{"compound": "tetragonal Al2PAs", "space_group": "P-4m2, no. 115", "system": "-1% biaxial strain in the (001) plane", "method": "GFN1-xTB (tight binding)", "average volume per atom [Å^3/atom]": 21.2}
{"compound": "zinc-blende AlP", "space_group": "F-43m", "method": "PBE", "average volume per atom [Å^3/atom]": 20.9}
{"compound": "tetragonal InGa2P3", "space_group": "I-4m2, no. 119", "method": "GFN1-xTB (tight binding)", "average volume per atom [Å^3/atom]": 23.4}
{"compound": "Li2ZrN2", "space_group": "P-3m1", "system": "+0.8% biaxial strain in the (0001) plane", "method": "MACE-MPA-0 (machine-learned potential)", "average volume per atom [Å^3/atom]": 10.5}
{"compound": "L10 CuNi", "space_group": "P4/mmm, no. 123", "method": "AM05", "average volume per atom [Å^3/atom]": 10.8}
{"compound": "rock-salt potassium fluoride", "method": "PBEsol", "average volume per atom [Å^3/atom]": 18.7, "measured": "volume 19.11 Å³/atom (diffraction)"}
{"compound": "Tl", "space_group": "P63/mmc", "method": "PBE", "average volume per atom [Å^3/atom]": 31.1, "measured": "volume 28.04 Å³/atom (5 K, diffraction)"}
{"compound": "cubic nickel disilicide", "space_group": "Fm-3m, no. 225", "system": "at 2 GPa", "method": "PBEsol", "average volume per atom [Å^3/atom]": 12.9, "measured": "NiSi2 (Fm-3m) at ambient pressure: volume 13.17 Å³/atom (diffraction)"}
{"compound": "tetragonal NbHfC2", "space_group": "P4/mmm, no. 123", "method": "PET-MAD-S 1.6 (machine-learned potential)", "average volume per atom [Å^3/atom]": 11.8}
{"compound": "cubic AgK3Cl4", "space_group": "Pm-3m, no. 221", "method": "PET-OMAD-S (machine-learned potential)", "average volume per atom [Å^3/atom]": 27.2}
{"compound": "cubic BAs", "space_group": "F-43m", "system": "-1.6% biaxial strain in the (111) plane", "method": "MS2", "average volume per atom [Å^3/atom]": 13.2, "measured": "unstrained BAs (F-43m): volume 13.63 Å³/atom (diffraction)"}
{"compound": "sudburyite (palladium antimonide)", "system": "+3% biaxial strain in the (0001) plane", "method": "PBEsol", "average volume per atom [Å^3/atom]": 20.8, "measured": "unstrained PdSb (P63/mmc): volume 20.10 Å³/atom (diffraction)"}
{"compound": "cubic W3Mo", "space_group": "Fm-3m, no. 225", "method": "EAM (force field)", "average volume per atom [Å^3/atom]": 15.9}
{"compound": "B2 YZn", "space_group": "Pm-3m", "method": "PBE", "average volume per atom [Å^3/atom]": 22.9, "measured": "volume 22.90 Å³/atom (diffraction)"}
{"compound": "tetragonal CoRuZrSi2", "space_group": "I-4m2, no. 119", "method": "PBEsol", "average volume per atom [Å^3/atom]": 14.3}
{"compound": "TiWN2", "space_group": "P-6m2", "method": "MACE-MPA-0 (machine-learned potential)", "average volume per atom [Å^3/atom]": 9.8}
{"compound": "SnF4", "space_group": "I4/mmm", "method": "LDA", "average volume per atom [Å^3/atom]": 12.3, "measured": "volume 13.01 Å³/atom (diffraction)"}
{"compound": "delafossite RhCuO2", "method": "r2SCAN", "average volume per atom [Å^3/atom]": 11.8, "measured": "volume 11.71 Å³/atom (diffraction)"}
{"compound": "cubic In3La", "space_group": "Pm-3m, no. 221", "method": "PET-OMAD-S (machine-learned potential)", "average volume per atom [Å^3/atom]": 26.0}
{"compound": "wurtzite MgTe", "space_group": "P63mc", "method": "PBEsol", "average volume per atom [Å^3/atom]": 33.4, "measured": "volume 32.42 Å³/atom (diffraction)"}
{"compound": "ScGa2AlN4", "space_group": "Cmmm", "method": "PBEsol", "average volume per atom [Å^3/atom]": 9.6}
{"compound": "rhombohedral MgGeO2", "space_group": "R-3m, no. 166", "method": "PBEsol", "average volume per atom [Å^3/atom]": 11.2}
{"compound": "metacinnabar (mercuric sulfide)", "system": "at 2 GPa", "method": "Stillinger-Weber (force field)", "average volume per atom [Å^3/atom]": 24.4, "measured": "HgS (F-43m) at ambient pressure: volume 25.05 Å³/atom (diffraction)"}
{"compound": "trigonal ditantalum silicide", "space_group": "P-3m1, no. 164", "method": "PBEsol", "average volume per atom [Å^3/atom]": 17.2}
{"compound": "trigonal HfSiC2", "space_group": "P3m1, no. 156", "system": "-0.8% uniaxial strain along [1-100]", "method": "PBEsol", "average volume per atom [Å^3/atom]": 13.0}
{"compound": "Zr2HfCN2", "space_group": "I4/mmm", "method": "LDA", "average volume per atom [Å^3/atom]": 11.7}
{"compound": "BeCdSSe", "space_group": "P3m1", "method": "PBEsol+D3(BJ)", "average volume per atom [Å^3/atom]": 19.8}
{"compound": "tetragonal ZnNaAs", "space_group": "P4/nmm, no. 129", "method": "PBEsol", "average volume per atom [Å^3/atom]": 20.0}
{"compound": "γ-cuprous iodide", "method": "GFN1-xTB (tight binding)", "average volume per atom [Å^3/atom]": 29.7, "measured": "volume 27.74 Å³/atom (diffraction)"}
{"compound": "cubic rubidium", "space_group": "Im-3m, no. 229", "method": "rev-vdW-DF2", "average volume per atom [Å^3/atom]": 85.6, "measured": "volume 88.70 Å³/atom (90 K, diffraction)"}
{"compound": "hexagonal close-packed lutetium", "system": "+1% biaxial strain in the (0001) plane", "method": "PBEsol", "average volume per atom [Å^3/atom]": 27.9, "measured": "unstrained Lu (P63/mmc): volume 29.69 Å³/atom (diffraction)"}
{"compound": "galena (lead sulphide)", "system": "at 1 GPa", "method": "LDA", "average volume per atom [Å^3/atom]": 24.5, "measured": "PbS (Fm-3m) at ambient pressure: volume 25.86 Å³/atom (120 K, diffraction)"}